r²SCAN predicts that LiReN2 (P63/mmc) has a modulus of rigidity of 134 GPa and a Young's modulus of 328 GPa.
r²SCAN predicts that GaAl3O6 (R3) has a modulus of rigidity of 146 GPa and a Young's modulus of 367 GPa.
r²SCAN gives Al2 Li1 N4 P1 (I-42m) a modulus of rigidity of 115 GPa and a Young's modulus of 287 GPa.
r²SCAN predicts that HfGa2 (I41/amd) has a modulus of rigidity of 72 GPa and a Young's modulus of 179 GPa.
PBE in a virtual crystal gives strained W–4Re (glide component −1%, normal component +1%) a shear modulus G of 158 GPa, a shear modulus ½(C_11 − C_12) of 166 GPa and a Peierls stress σP of 1.14 GPa.
r²SCAN gives Ru1 S2 Sr1 (R-3m) a modulus of rigidity of 65 GPa and a Young's modulus of 161 GPa.
r²SCAN predicts that CaUO4 (R-3m) has a modulus of rigidity of 67 GPa and a Young's modulus of 175 GPa.
r²SCAN gives LaInO3 (Imma) a modulus of rigidity of 55.3 GPa and a Young's modulus of 148 GPa.
r²SCAN predicts that Be1 Co2 O4 (Fd-3m) has a modulus of rigidity of 145 GPa and a Young's modulus of 364 GPa.
r²SCAN gives Si37 Sn1 (R3) a modulus of rigidity of 67 GPa and a Young's modulus of 162 GPa.
r²SCAN gives O7 Sr3 Zr2 (I4/mmm) a modulus of rigidity of 80 GPa and a Young's modulus of 202 GPa.
r²SCAN gives Al2 O7 Rh2 Zn1 (P-1) a modulus of rigidity of 85 GPa and a Young's modulus of 221 GPa.
r²SCAN predicts that fluorite-type CuAl2 (Fm-3m) has a modulus of rigidity of 62 GPa and a Young's modulus of 156 GPa. In the lab, CuAl2 (I4/mcm) shows a shear modulus of 41.4 GPa (4.2 K, ultrasonic pulse-echo) and a Young's modulus of 110 GPa.
r²SCAN gives F3 Li1 Pb1 (Amm2) a modulus of rigidity of 19 GPa and a Young's modulus of 49 GPa.
r²SCAN predicts that Ag1 Cu1 S1 (Cmcm) has a modulus of rigidity of 16 GPa and a Young's modulus of 45 GPa.
r²SCAN gives BaHo2PdO5 (P4/mbm) a modulus of rigidity of 73 GPa and a Young's modulus of 189 GPa.